First-principles data

Experiment gives Li2SrTa2O7 (I4/mmm) a volume of 11.83 Å³/atom (diffraction). AM05 gives layered perovskite Li2SrTa2O7 (I4/mmm, No. 139) a volume per atom of 11.9 Å^3/atom. GGA-PBE predicts that orthorhombic Nb2AsP (Imm2, No. 44) has a volume per atom of 16.8 Å^3/atom. In the lab, InGaO3 (P63/mmc) shows a volume of 11.42 Å³/atom (diffraction). GGA-PBEsol gives InGaO3 II a volume per atom of 11.6 Å^3/atom. SevenNet-0 (machine-learned potential) gives BaSrTiRuO6 (P4mm) (1 + 1 superlattice) a volume per atom of 12.8 Å^3/atom. GGA-PBEsol gives tetragonal Ba2TaSnO6 (P4/mmm, No. 123) a volume per atom of 14.4 Å^3/atom. In experiments on Ag (Fm-3m), the volume is 17.05 Å³/atom (293 K, diffraction). GGA-PBEsol gives metallic silver a volume per atom of 16.6 Å^3/atom. MACE-MPA-0 (machine-learned potential) gives tetragonal Hf2SnSiO8 (I-4m2, No. 119) a volume per atom of 12.3 Å^3/atom. WC gives hexagonal Cu3Ga (P63/mmc, No. 194) a volume per atom of 12.1 Å^3/atom. PET-OMat-S (machine-learned potential) gives monoclinic Mn2AsP (P21/c, No. 14) (2/2 SL) a volume per atom of 13.1 Å^3/atom. PET-OMat-S+D3(BJ) (machine-learned potential) predicts that Zn4P2IBr (P3m1) (2 + 2 superlattice) has a volume per atom of 24.3 Å^3/atom. Measurements on GaN (P63mc) find a volume of 11.52 Å³/atom (diffraction). GGA-PBE gives gallium mononitride a volume per atom of 11.8 Å^3/atom. GFN1-xTB (tight binding) gives monoclinic Ga2Al2AsP2Sb (Pm, No. 6) a volume per atom of 23.2 Å^3/atom.